First-principles data

DFT-LDA run on YAgS2 (C2/m) (remark: doubtful: it includes the strain energy of another functional's geometry) finished: formation enthalpy = -1.41 eV per atom
HSE06 hybrid DFT run on Ca2RhAl3 (R-3m), Ta substituting for Ca, 1 in 8 (remark: doubtful: it includes the strain energy of another functional's geometry) finished: substitution energy = 1.12 eV
rev-vdW-DF2 run on InGa2Al3As6 (R3), Se replacing As (site 2 of 4), 1 in 24 (remark: doubtful: it includes the strain energy of another functional's geometry) finished: substitution energy = 0.16 eV
HSE06 hybrid DFT run on Sc6Sn2O (P-3m1), (0001) surface, 20.4 Å film finished: calculated bandgap = 0.00 eV
DFT (PBEsol) run on CsK3Sc2In2O8 (C2/m) finished: m_e* = 0.35 m_0
DFT (PBEsol) run on CsNpCuS3 (Cmcm) finished: net magnetic moment μ = 0.50 μB/atom
DFT (PBEsol) run on CrZrTaC3 (Imm2) finished: formation enthalpy = -0.41 eV per atom
HSE06 hybrid DFT run on hcp Al (P63/mmc) finished: calculated bandgap = 0.00 eV; vs experimental value: Al (Fm-3m): band gap = 0 eV (a metal, no gap)
DFT-LDA run on La2Cu4Ge3As (P4mm) finished: density of states within about 0.4 eV of the Fermi energy = 0.248 states/eV per atom
PET-OMat-S (machine-learned potential) run on LaYAuZn (F-43m), neutral Au-on-Zn antisite defect, 32-atom cell, from the pure elements finished: E_f = -1.10 eV
r2SCAN meta-GGA run on Ca2CdAs2 (110) (Cmc21), 12.4 Å film finished: electron affinity = 2.34 eV
HSE06 hybrid DFT run on cubic CaGeO3 perovskite finished: bulk modulus B = 206 GPa; vs experimental value: CaGeO3 (orthorhombic GdFeO3-type perovskite, Pnma): bulk modulus = 198 GPa (ceramic, ultrasonic measurement)
rVV10 run on HfZr2Se2Te4 (Cm), sheet, 2 layers finished: E_vac − E_F = 4.99 eV
HSE06 hybrid DFT run on SnGe9Si2 (Cm), neutral Sn-on-Si antisite defect (site 2 of 2), 36-atom cell, from the pure elements (remark: doubtful: it includes the strain energy of another functional's geometry) finished: E_f = 0.30 eV
PET-OMAD-S (machine-learned potential) run on Ta3W4Mo (P4/mmm) finished: shear modulus (VRH average) = 78.07 GPa, Young's modulus E in the Hill approximation = 211.6 GPa, C11 = 356.2 GPa, C12 = 191.0 GPa, C13 = 188.0 GPa, C33 = 349.6 GPa
rev-vdW-DF2 run on Pd5Ag (010) (Cmmm), 5.9 Å film (remark: doubtful: it includes the strain energy of another functional's geometry) finished: specific surface energy = 1.89 J/m^2
HSE06 hybrid DFT run on Pb2CdTe3 (10-10) (P-3m1), 11.6 Å film finished: average nearest-neighbor distance = 2.993 Å, vertical distance between the film's topmost and bottommost nuclei = 10.31 Å, shortest interatomic contact = 2.822 Å
r2SCAN meta-GGA run on Cd2Zn3Se5 (11-20) (R3m), 6.1 Å film finished: specific surface energy = 0.39 J/m^2
PET-OMat-S (machine-learned potential) run on K3Na3Sb2 (Cm) finished: average volume per atom = 36.6 A^3/atom
OFR2 run on hcp Ru (P63/mmc), vanadium on a lattice site, 2.78% V finished: density of states within about 0.4 eV of the Fermi energy = 0.829 states/eV per atom
PBEsol+DMFT run on Ir2Co4Pt (C2) finished: maximum PM-phase persistent d-shell moment = 1.014 μ_B, largest equal-time local magnetic moment of any d shell = 1.712 μ_B, mass enhancement factor = 2.062
r²SCAN+SOC run on tetragonal Pt2Si, Ga replacing Pt, 3.12% Ga finished: density of states within about 0.4 eV of the Fermi energy = 0.305 states/eV per atom
PBEsol+SOC run on DyCu2Si2 (I4/mmm), (100) surface, 3.9 Å film finished: E_vac − E_F = 4.12 eV
r2SCAN meta-GGA run on CaScCu2Ge2 (P-3m1), (11-20) surface, 6.3 Å film finished: density of states within about 0.2 eV of the Fermi energy = 0.662 states/eV per atom